DFT results

LDA predicts that Heusler MnCo2Si (-1% biaxial strain in the (111) plane) has a volume of 10 Å³/atom. Measurements on unstrained MnCo2Si (Fm-3m) find a volume of 11.09 Å³/atom (diffraction). r²SCAN predicts that AuCu2GeTe4 (I-42m) (+1% biaxial strain in the (001) plane) has a volume of 28 Å³/atom. HSE03 predicts that Sc5Co4In (P4/mmm) (remark: doubtful) has a volume of 18 Å³/atom. PET-OMat-S (machine-learned potential) predicts that Cu3AsTe4 (Pmn21) (+0.75% biaxial strain in the (001) plane) has a volume of 27 Å³/atom. SevenNet-0 (machine-learned potential) gives CeCu2Si2 (I4/mmm) a volume of 16 Å³/atom. Measurements on CeCu2Si2 (I4/mmm) find a volume of 16.59 Å³/atom (198 K, diffraction). PBEsol gives Zr2HfTaC2N2 (C2/m) a volume of 12 Å³/atom. LDA gives TlSe-type InGaSe2 (I4/mcm) (at 2 GPa) a volume of 22 Å³/atom. r²SCAN gives PbBeZn2Te4 (P3m1) a volume of 31 Å³/atom. PBEsol gives ScGe2 (Cmcm) (-0.8% biaxial strain in the (001) plane) a volume of 18 Å³/atom. vdW-DF3-opt2 predicts that Sn2S3Te (P3m1) has a volume of 25 Å³/atom. MACE-MPA-0 (machine-learned potential) predicts that MgLa2ZrO6 (R-3) has a volume of 14 Å³/atom. HSE06 gives NdPd2Pb2 (I4/mmm) (remark: not the ground state; doubtful: the cell isn't fully relaxed) a volume of 25 Å³/atom.